Calculations on LaScO3(11-20) (P-6m2) (thickness t = 14.8 Å) with r²SCAN yield a theoretical lowest direct bandgap of 1.789 eV. Experimentally, bulk LaScO3 (Pnma) has a band gap of 6.0 eV (onset of optical conductivity).

Calculations on Mg3Au2In (Pmc21) with PBEsol yield a formation energy of -0.44 eV/atom.

Calculations on HfPt5Pb2 (I4/mmm) with HSE06 yield a compression modulus of 165 GPa.

With LDA, we obtain for the (110) surface of BaSrAgBi (F-43m) (11.5 Å film) (remark: doubtful: it includes the strain energy of another functional's geometry) a specific surface energy of 0.57 J/m^2.

Calculations on a neutral C vacancy (next to 1 Ge and 3 Sn) in SnGe3C2 (P3m1) (24 atoms per supercell, pure elements as reference) with WC (remark: doubtful: it includes the strain energy of another functional's geometry) yield a defect formation enthalpy ΔHf of -1.11 eV.

Calculations on Mo substituting for Ti (site 1 of 7) in Ti13Nb3 (Amm2) (1 in 26) with vdW-DF2 (remark: doubtful: it includes the strain energy of another functional's geometry) yield an energy of substitution of -0.22 eV.

Calculations on Pd incorporated on the Cd sublattice in chalcopyrite CdSiAs2 (substitution level 1/10) with PBEsol+DMFT yield a maximum long-time d-shell magnetic moment in the paramagnetic phase of 0.029 μ_B and a maximum equal-time d-shell moment of 0.666 μ_B.

Calculations on Sc2V2O7(010) (C2/m) (thickness t = 4.4 Å) with r2SCAN+D3(BJ) yield an E_vac − E_VBM of 2.85 eV.

With PBEsol, we obtain for Cd2HgSe2Te (Imm2) a GH of 14.37 GPa, a Hill Young's modulus EH of 39.19 GPa, a νH of 0.364, a longitudinal sound velocity vl (polycrystalline) of 3.211 km/s, a vt (polycrystal) of 1.486 km/s and a θD^el of 160.0 K.

With r²SCAN, we obtain for TaW2Mo(010) (Imm2) (thickness t = 9.0 Å) a specific surface energy of 3.20 J/m^2.

Calculations on neutral Se on the Ga site in LaGaSe2 (C2) (32 atoms per supercell, pure elements as reference) with PBEsol yield a defect formation enthalpy ΔHf of 1.45 eV.

With r²SCAN, we obtain for Ba3In2Bi4 (C2/m) a minimum nearest-neighbour distance of 2.975 angstrom.

With PBEsol, we obtain for the (100) surface of BaZn2AlGe (I4mm) (13.3 Å film) a D(E) averaged from about 0.2 eV below to about 0.2 eV above EF of 0.382 states/eV per atom.

With PBEsol, we obtain for Al incorporated on the Si sublattice (site 1 of 2) in keatite (SiO2) (substitution level 1/12) an energy of substitution of 2.58 eV.

Calculations on AlSb(001) (P42/mnm) (thickness t = 10.9 Å) with SOGGA yield an electron affinity of 4.11 eV. In the lab, AlSb (zincblende, F-43m) shows an electron affinity of 3.65 eV.

Calculations on TaVWMo (Cmmm) with TM yield a D(E) averaged from about 0.4 eV below to about 0.4 eV above EF of 0.827 states/eV per atom.